DFT results

Q: What does r²SCAN give for triclinic Be$_3$P$_4$SeSn$_2$ (space group P1)?
A: The lattice contribution to the thermal conductivity along a at room temperature (Boltzmann transport, r2SCAN functional) is 21.18 W/m-K, the κ$_{ph}$(300 K) parallel to b from the Peierls–Boltzmann equation at the r²SCAN level is 21.63 W/m-K, the κ$_L$,c(300 K) from DFT (r2SCAN) + phonon BTE is 23.34 W/m-K, the mean free path above which phonons carry half of the heat at room temperature (Boltzmann transport, r²SCAN) is 399.0 nm, the directionally averaged lattice thermal conductivity κ$_l$ at room temperature for a monoisotopic composition (Peierls–Boltzmann equation, r2SCAN) is 24.31 W/m-K and the relative weight of four-phonon processes in the scattering of heat-conducting phonons at room temperature (r2SCAN Boltzmann transport) is 4.2 %.

Q: What does r²SCAN give for tetragonal IrOs$_{11}$Si$_{12}$ (space group P4/mmm)?
A: The density is 14.29 g/cm³, the ΔE vs. competing phases is 56 meV atom⁻¹, the cohesive energy (E$_{coh}$) is 6.70 eV/atom and the DOS at E$_F$ is 0.13 per eV per atom.

Q: What does r2SCAN+rVV10 give for a (110)-oriented surface of tetragonal Br$_2$CsNa$_7$ (space group P4/mmm)?
A: The E$_{vac}$ − E$_F$ is 2.40 eV.

Task: estimate the HSEsol result for trigonal strontium metatantalate (space group P-31m).
Answer: E$_{form}$ -3.17 eV/atom

Task: estimate the a fit to the RPA's screening (on r2SCAN's bands) result for alpha-silver antimony disulfide (space group C2/c).
Answer: reciprocal screening length 1.26 Å⁻¹

Q: What does r2SCAN+U give for monoclinic LaNaO$_6$TaV (space group Pc)?
A: The rigidity modulus is 84 GPa and the elastic modulus (E) is 215 GPa.

Task: estimate the Boltzmann equation in PET-MAD, on a structure that the potential relaxed and DFT didn't result for hexagonal moly disilicide (temperature: 300).
Answer: relative weight of the Wigner coherence term in κ$_{lat}$ at room temperature (BTE with an ML interatomic potential) 2.29 %, 4ph share of the total scattering rate of heat-carrying phonons at room temperature (phonon BTE with an ML potential) 4.8 %, phonon mean free path at 50% cumulative lattice thermal conductivity at room temperature (BTE, machine-learning potential) 35.0 nm, aa component of the lattice thermal conductivity tensor at room temperature (phonon Boltzmann equation, ML interatomic potential) 11.60 W/m-K, κ$_{ph}$,b (300 K, MLIP + BTE) 11.60 W/m-K and κ$_{ph}$ ∥ c (300 K, BTE, ML potential) 17.34 W/m-K
In the lab, MoSi2 (I4/mmm) shows a thermal conductivity of 48.7 W/(m K) (293 K). In the lab, MoSi2 (tetragonal, I4/mmm) shows a thermal conductivity of 0.485 W/(cm K) (300 K).

Q: What does a device simulation on DFT inputs give for rhombohedral Ge$_2$N$_4$Sn (space group R-3m) (wavelength: 355, thickness: 2000, diameter: 50, bias: 3, gap: HSE06, bands: semilocal, electron mobility: 294) (remark: with an input set by hand)?
A: The electron mobility in the photodiode is 294.0 cm²/Vs.

Q: What does PBEsol give for VSi2 (space group Fddd)?
A: The E$_{form}$ is -0.57 eV/atom.
Experimentally, VSi2 (P6422) has a formation enthalpy of -112.4 kJ/mol (powder, high-temperature calorimetry).

Task: estimate the r2SCAN+U result for tetragonal Al$_2$O$_6$W (space group P4$_2$/mnm) (temperature: 300, grain: 20).
Answer: lattice thermal conductivity along the c axis at room temperature (BTE, r2SCAN+U) 14.43 W/m-K

Q: What does r²SCAN give for hexagonal CrMnSi$_4$ (space group P6$_2$22)?
A: The E$_{form}$ is -0.19 eV/atom.

Task: estimate the r²SCAN result for TlPb2InSe4 (space group C2/m) (remark: without LO-TO splitting).
Answer: highest phonon wavenumber at q = 0 (without LO–TO splitting) 160 cm^-1

Task: estimate the r²SCAN result for a (100)-oriented surface of tetragonal CoRhSc$_2$Te$_2$ (space group P-4m2) (spin-paired calculation).
Answer: surface energy σ 1.15 J m-2

Task: estimate the r2SCAN+rVV10 result for NH4Na2Tl3Be2InAlF14 (space group P1).
Answer: elastic modulus (E) 45 GPa

Task: estimate the r2SCAN+rVV10 result for orthorhombic InMgSbSe (space group Pmn2$_1$).
Answer: volume 30.5 Å^3/atom

Task: estimate the Boltzmann equation in PET-MAD, on a structure that the potential relaxed and DFT didn't result for hexagonal strontium polonide (space group P6$_3$/mmc) (temperature: 300).
Answer: Tr(κ$_L$)/3 at room temperature (BTE, ML interatomic potential) 2.69 W/m-K, lattice thermal conductivity along the most conductive direction at room temperature from the Boltzmann transport equation with a machine-learned potential 2.88 W/m-K, lattice thermal conductivity along the least conductive direction at room temperature (BTE, machine-learned potential) 2.60 W/m-K, MLIP-based Boltzmann-transport lattice thermal conductivity anisotropy (highest/lowest direction) at room temperature 1.11, directionally averaged lattice thermal conductivity κ$_L$ of the isotopically pure crystal at room temperature from the phonon BTE with an ML potential 2.70 W/m-K and avg. phonon linewidth/frequency (300 K, BTE, ML potential) 1.65 %

Q: What does r2SCAN+rVV10 give for Ba2Ge4Te3Se7 (space group R32)?
A: The rigidity modulus is 15 GPa and the elastic modulus (E) is 37 GPa.

Q: What does r2SCAN+U give for triclinic Ca$_2$O$_{14}$V$_5$ (space group P1)?
A: The density is 3.01 g/cm³ and the ΔE vs. competing phases is 51 meV atom⁻¹.

Task: estimate the r²SCAN result for orthorhombic B$_3$CoV (space group Cmcm).
Answer: E$_{form}$ -0.60 eV/atom

Task: estimate the r²SCAN result for Mg3SbN (space group Pm-3m).
Answer: rigidity modulus 68 GPa and elastic modulus (E) 162 GPa

Task: estimate the r²SCAN result for cubic PRhTe (space group P2$_1$3) (temperature: 600, doping: 21).
Answer: N$_v$*K* (n-type, n = 10²¹ cm⁻³, T = 600 K) 4.7, peak σS² along the most favorable axis relative to σS² along the least favorable axis at equal n-type doping (600 K) 1.0, Fermi surface complexity factor at a hole concentration of 10²¹ cm⁻³ and 600 K 5.6 and ratio of the maximum p-type power factor along the best axis to the worst-axis power factor at the same carrier concentration and 600 K 1.0

Q: What does r²SCAN give for vaterite calcium carbonate (Cc model)?
A: The volume is 12.5 Å^3/atom.
Measurements on it find a volume of 12.37 Å³/atom (diffraction).

Task: estimate the r2SCAN+rVV10 result for a (11-20)-oriented surface of rhombohedral HgIn (space group R-3m).
Answer: E$_{vac}$ − E$_F$ 4.07 eV

Q: What does r²SCAN give for orthorhombic Hg$_9$Rh$_4$Sm$_{11}$ (space group Cmmm)?
A: The width of the energy window where the principal components of Re ε differ in sign is 0.00 eV, the C*$_{ab}$ is 2, the color coordinate L* is 77, the redness (a*) is 0.00, the yellowness (b*) is 2 and the lowest of the three principal plasma energies is 1.80 eV.

Q: What does r2SCAN+rVV10 give for triclinic B$_3$F$_4$H$_{12}$P$_3$ (space group P1)?
A: The density is 1.48 g/cm³, the ΔE vs. competing phases is -15 meV atom⁻¹ and the cohesive energy (E$_{coh}$) is 3.62 eV/atom.

Task: estimate the r²SCAN result for a (001)-oriented surface of monoclinic B$_2$Cs$_2$KO$_6$Sc (space group P2$_1$).
Answer: surface energy σ 0.28 J m-2

Task: estimate the r²SCAN result for tetragonal AlGe$_2$Pt$_5$Si$_2$Ti$_5$ (space group I-4m2).
Answer: density 9.22 g/cm³, ΔE vs. competing phases 31 meV atom⁻¹, cohesive energy (E$_{coh}$) 5.81 eV/atom and DOS at E$_F$ 0.45 per eV per atom

Task: estimate the G0W0@r2SCAN result for TlBa2PbO6 (space group C2/m).
Answer: G0W0 band narrowing at the Fermi level (r2SCAN starting point) -3 %, G0W0 occupied bandwidth (r2SCAN starting point) 8.75 eV and quasiparticle renormalization factor Z at E$_F$ from G₀W₀ on top of r²SCAN 0.54

Task: estimate the r2SCAN+U result for tetragonal NbO$_4$Ti (space group I4$_1$md).
Answer: volume 11.4 Å^3/atom

Q: What does r²SCAN give for Ti3Co2Cu2Sb4 (space group R3m)?
A: The rigidity modulus is 51 GPa and the elastic modulus (E) is 132 GPa.

Q: What does r²SCAN give for Mg5In6 (space group C2/m)?
A: The lowest principal value of ρ$_e$-ph at room temperature from r2SCAN with any correction for spin-orbit interaction is 7.46 uOhm cm.

Q: What does r²SCAN give for GdBiFe2O6 (space group P21/m)?
A: The bulk modulus B is 186 GPa.